| formula | symmetry | system | functional | remark | result | experimental value |
|---|---|---|---|---|---|---|
| FeOI | P2/c | - | PBEsol+SOC | - | magnetic moment 0.00 μB per atom | - |
| rhombohedral Y₃N₂ | R-3m, #166 | - | DFT-HSE06 | - | formation energy -1.42 eV per atom | - |
| orthorhombic Al₃Sb₂As | Cmcm, #63 | ε_[001] = +2.4%, uniaxial | DFT-HSE06 | - | density of states within about 0.4 eV of the Fermi level 0.278 states/eV per atom | - |
| hexagonal Zr₂Fe₃Co | P6₃/mmc, #194 | - | DFT-PBEsol | - | formation energy -0.30 eV per atom | - |
| Ta4ReWMnCr | Pmm2 | - | DFT-PBEsol | - | formation energy -0.18 eV per atom | - |
| hexagonal Na₃Sr₃Sb₂Bi | P-62m, #189 | - | DFT-PBEsol | - | shear modulus (Hill average) 22.26 GPa; Young's modulus (Hill average) 53.65 GPa; elastic constant C11 54.50 GPa; elastic constant C12 13.89 GPa; elastic constant C13 18.24 GPa | - |
| tetragonal NbRu₃ | I4/mmm, #139 | - | DFT-PBEsol | - | density of states within about 0.2 eV of the Fermi level 1.051 states/eV per atom; mean Fermi velocity 4.441 10⁵ m/s | - |
| MgAg2SnSe4 | I-42m | -0.75% biaxial strain in the (110) plane | DFT-r2SCAN | - | volume 27.2 Å³ per atom | - |
| monoclinic AgBSe₂ | C2/c, #15 | - | DFT (LDA) | - | electron effective mass 0.19 electron masses | - |
| trigonal In₄Al₂N₃As₃ | P3m1, #156 | - | DFT-PBEsol | - | reflectance at 589 nm 28.76 %; refractive index at 589 nm 3.253; extinction coefficient at 589 nm 0.420; refractive index at 193 nm 1.523; extinction coefficient at 193 nm 2.264 | - |
| rhombohedral ordered YP₀.₈Sb₀.₂ | R-3m, #166 | -4.5% (10-10) biaxial strain | DFT-r2SCAN | - | density of states within about 0.2 eV of the Fermi level 0.148 states/eV per atom; energy relative to the unstrained cell 56.20 meV/atom; mean in-plane stress, positive in tension -8.487 GPa | - |
| CuAu-ordered In₀.₅Ga₀.₅P | P-4m2, #115 | with the lattice vectors of InAlP₂ | DFT (LDA) | - | theoretical band gap 0.67 eV | unstrained In0.5Ga0.5P (alloy, F-43m): band gap = 1.9 eV (295 K) |
| alpha-molybdenum(IV) telluride | - | +1.5% (11-20) biaxial strain | r2SCAN+rVV10 | doubtful | electron effective mass 0.55 electron masses | - |
| rhombohedral lead zirconium oxide | R-3c, #167 | - | N12 | - | formation energy -2.47 eV per atom | - |
| Rh5Cu2 | Immm | -2.4% uniaxial strain along [001] | r2SCAN+D3(BJ)-ATM | doubtful: the average over energy may be far from the value at the Fermi level itself, and can even change the other way | density of states within about 0.2 eV of the Fermi level 1.253 states/eV per atom | - |
| W2Zr3N5 | P-6m2 | - | PET-OMat-S (machine-learned potential) | - | elastic constant C44 145.3 GPa; Poisson's ratio (Hill average) 0.241; longitudinal speed of sound in a polycrystal 6.939 km/s; transverse speed of sound in a polycrystal 4.051 km/s; elastic Debye temperature 593.5 K | - |
| IrPbTe4 | P2/m | - | DFT-HSE06 | doubtful: it includes the strain energy of another functional's geometry | formation energy -0.23 eV per atom | - |
| Fe2C | I4/mcm | - | MACE-MPA-0 (machine-learned potential) | - | volume 8.6 Å³ per atom | - |
| cubic GeC₂N₄ | Pn-3m, #224 | - | DFT-PBEsol | doubtful: the cell is unstable against strain in DFT | elastic constant C11 78.76 GPa; elastic constant C12 109.0 GPa; elastic constant C44 -40.61 GPa | - |
| Cu2Ni2TeO6 | C2/m | - | SOGGA | doubtful: it includes the strain energy of another functional's geometry | formation energy -0.65 eV per atom | - |
| Re3ZrS4Te4 | R3m | - | DFT-PBEsol | - | density of states within about 0.4 eV of the Fermi level 0.444 states/eV per atom | - |
| AuPd3 | Cmmm | - | DFT-PBEsol | - | bulk modulus 196 GPa | - |
| tetragonal ordered Cs₀.₅Na₀.₅MgP | P4mm, #99 | - | DFT-HSE06 | - | volume 27.1 Å³ per atom | - |
| monoclinic Al₂TeS₄ | C2/m, #12 | +1.5% shear deformation between [010] and [100] | HSE06+D3 | - | theoretical band gap 2.48 eV | - |
| tetragonal SnSi₂ | I4/mmm, #139 | - | PET-OMat-S (machine-learned potential) | - | volume 19.8 Å³ per atom | - |
| monoclinic KFeSe₂ | C2/c, #15 | - | DFT-PBEsol | - | volume 25.6 Å³ per atom | - |
| cubic trimanganese silicide | Pm-3m, #221 | with the lattice vectors of Mn₃Ge | PET-OMat-S (machine-learned potential) | - | shear modulus (Hill average) 90.03 GPa; Young's modulus (Hill average) 235.9 GPa; elastic constant C11 274.8 GPa; elastic constant C12 172.8 GPa; elastic constant C44 131.7 GPa; Poisson's ratio (Hill average) 0.310 | - |
| hexagonal osmium(VI) oxide | P6/mmm, #191 | - | DFT-HSE06 | - | density of states within about 0.2 eV of the Fermi level 0.360 states/eV per atom; mean Fermi velocity 6.884 10⁵ m/s | - |
| stannite Cu2MnSnS4 | I-42m | - | DFT (LDA) | - | density of states within about 0.2 eV of the Fermi level 0.150 states/eV per atom; spin polarisation near the Fermi level 27.78 %; largest spin moment on one atom 4.371 μB | ordered moment = 4.28 μB (for Mn, at 2 K, by neutron diffraction, on a single crystal) |
| orthorhombic CH₂ClI | Pna2₁, #33 | under an applied pressure of 2 GPa | HSE06+D3(BJ) | - | theoretical smallest direct gap 4.206 eV; hole mass (harmonic mean over directions) 1.662 m_e | - |
| tetragonal AgAuZnSiSe₄ | I-4, #82 | - | DFT-r2SCAN | - | electron effective mass 0.08 electron masses | - |
| orthorhombic Hg₇Cu | Cmmm, #65 | - | HISS | - | volume 22.4 Å³ per atom | - |